{"formula": "AgTeI", "sg": "C2/m", "xc": "r2SCAN meta-GGA", "formation energy [eV per atom]": -0.3}
{"formula": "Ta2Re4W", "sg": "C2/m, monoclinic", "xc": "HSE06 hybrid DFT", "formation energy [eV per atom]": -0.2}
{"formula": "NaLiZnSe2", "sg": "C2/m", "xc": "HSE06 hybrid DFT", "formation energy [eV per atom]": -1.1}
{"formula": "KTl2AgH4", "sg": "Imm2, orthorhombic", "xc": "DFT (PBEsol)", "formation energy [eV per atom]": 0.1}
{"formula": "WTiSiGe3", "sg": "C2", "xc": "DFT (PBEsol)", "formation energy [eV per atom]": -0.3}
{"formula": "Zr3CoNi2Al3", "sg": "P-62m, hexagonal", "xc": "HSE06 hybrid DFT", "remark": "doubtful: it includes the strain energy of another functional's geometry", "formation energy [eV per atom]": -0.6}
{"formula": "B2 ScZn", "sg": "Pm-3m", "experimental value": "formation enthalpy = -83 kJ/mol (298 K, high-temperature direct synthesis calorimetry)", "xc": "DFT (PBEsol)", "formation energy [eV per atom]": -0.4}
{"formula": "MgBeZn2Te4", "sg": "Pm, monoclinic", "xc": "DFT (PBEsol)", "formation energy [eV per atom]": -0.5}
{"formula": "CoPt3Ni2", "sg": "Cmmm, orthorhombic", "xc": "PET-OMat-S (machine-learned potential)", "formation energy [eV per atom]": -0.1}
{"formula": "Mg8Bi", "sg": "I4/mmm, tetragonal", "xc": "MS-PBEl", "remark": "doubtful: it includes the strain energy of another functional's geometry", "formation energy [eV per atom]": 0.0}
{"formula": "Sc3GaO", "sg": "Cmcm", "xc": "r2SCAN meta-GGA", "formation energy [eV per atom]": -1.7}
{"formula": "Ga3Al2NP4", "sg": "Cm, monoclinic", "xc": "rMS-RPBEl", "remark": "doubtful: it includes the strain energy of another functional's geometry", "formation energy [eV per atom]": -0.4}
{"formula": "HgZn3SeTe3", "sg": "R3m, rhombohedral", "xc": "vdW-DF2", "formation energy [eV per atom]": -0.4}
{"formula": "Ca2SiTe3Se", "sg": "Amm2, orthorhombic", "xc": "HSE06 hybrid DFT", "remark": "doubtful: it includes the strain energy of another functional's geometry", "formation energy [eV per atom]": -0.9}
{"formula": "Cu4SiGeTe6", "sg": "Cm", "xc": "DFT (PBEsol)", "formation energy [eV per atom]": 0.0}
{"formula": "corundum-type Mg4Nb2O9", "experimental value": "formation enthalpy = -4424 kJ/mol, or -3.057 eV/atom (powder, DSC heat of reaction of MgO with Nb2O5)", "xc": "r2SCAN meta-GGA", "formation energy [eV per atom]": -3.1}
{"formula": "La2IrNi4Sb3", "sg": "P-4m2, tetragonal", "xc": "r2SCAN+rVV10", "formation energy [eV per atom]": -0.6}
{"formula": "silver aluminum oxide", "sg": "I-42d, tetragonal", "xc": "DFT-LDA", "remark": "doubtful: it includes the strain energy of another functional's geometry", "formation energy [eV per atom]": -2.1}
{"formula": "W2Co3CuNi2", "sg": "C2, monoclinic", "xc": "DFT (PBEsol)", "formation energy [eV per atom]": 0.0}
{"formula": "TlAuI6", "sg": "C2/m, monoclinic", "xc": "DFT-LDA", "remark": "doubtful: it relaxed to a cell whose proportions differ from the given one's by over 8%", "formation energy [eV per atom]": -0.6}
{"formula": "CuSnSb2", "sg": "I-42d", "xc": "r2SCAN meta-GGA", "formation energy [eV per atom]": 0.1}
{"formula": "In3GaAl2As2P4", "sg": "Cm, monoclinic", "xc": "DFT (PBEsol)", "formation energy [eV per atom]": -0.3}
{"formula": "Sc2PdAg", "sg": "P4/mmm, tetragonal", "xc": "PET-MAD-S 1.6 (machine-learned potential)", "formation energy [eV per atom]": -0.6}
{"formula": "AgZnCdAlS4", "sg": "I-4, tetragonal", "xc": "PET-OMat-S (machine-learned potential)", "formation energy [eV per atom]": -0.8}